Calculated properties

Crystal, Space group, Method, Computed band gap [eV], lab value
ZnAs, Pbca, HSE06@PBE, 0.9, band gap = 0.9 eV (diffuse reflectance)